Mg3Cd3Te5S in P31m, no. 157 by PET-MAD-S 1.6+D3(BJ) (machine-learned potential) -> E_form -0.88 eV/atom
Th2Al, thin film exposing the (101) face, approximately 9 Å thick by r2SCAN -> electronic density of states near the Fermi level (within about 0.2 eV) 1.090 states/eV per atom
LaNiC2 (lanthanum nickel carbide) in Amm2, no. 38, (010)-oriented surface, film 6.9 angstroms in thickness by PBE -> workfunction 3.45 eV
GaBP2 in R3m, no. 160, (11-20)-oriented surface, film 3.5 angstroms in thickness by PBE -> VBM depth below vacuum 5.47 eV
Pt3S2Se4 in Cm, no. 8 by PBE -> electronic density of states near the Fermi level (within about 0.2 eV) 0.163 states/eV per atom
AlBN2 in Pmc2_1, no. 26 by PBE -> calculated smallest direct gap 4.535 eV
HfTaNb2C4 in P4mm, neutral Hf-on-Ta antisite, 32-atom cell by r2SCAN -> electronic density of states near the Fermi level (within about 0.4 eV) 0.281 states/eV per atom
rock-salt yttrium nitride in Fm-3m, no. 225 by HSE06@PBE -> calculated smallest direct gap 1.718 eV; vs measured: smallest direct gap 1.45 eV (powder, optical absorption edge)